First-principles data

formula; space group; case; theory; result; experiment
rhombohedral In₂Hf₃; R-3m, #166; pressure: 1 GPa; r2SCAN meta-GGA; "reflectance (589 nm) 50.49 %; RI at 589 nm 3.469; extinction coefficient k at 589 nm 2.838; RI at 193 nm 1.404; extinction coefficient k at 193 nm 2.276"; -
orthorhombic BiInAgCo; Pmn2₁, #31; uniaxial strain ∥ [100]: -0.75%; DFT-LDA; calculated bandgap 0.0 eV; -
orthorhombic MgBaF₄; Cmcm, #63; uniaxial strain ∥ [010]: +3%; HSE06 hybrid DFT; cell volume per atom 15 Å³/atom; unstrained MgBaF4 (Cmc21): volume = 14.43 Å³/atom (10 K, diffraction)
orthorhombic B₅PBi₂Sb₂; Imm2, #44; -; DFT (PBEsol); formation energy from the elements 0.5 eV/atom; -
orthorhombic Ti₂HfBa₃O₉; Amm2, #38; (010) plane strained biaxially by -0.75%; r2SCAN meta-GGA; cell volume per atom 13 Å³/atom; -
cubic PbY₃C; Pm-3m, #221; (110) plane strained biaxially by -0.8%; PET-MAD-S 1.6 (machine-learned potential); cell volume per atom 23 Å³/atom; -
rhombohedral InKBr₃; R3, #146; in the unit cell of KInCl₃; HSE06 hybrid DFT; calculated bandgap 1.7 eV; -
Zn2SSe; Pmmn; -; r2SCAN meta-GGA; calculated bandgap 0.0 eV; -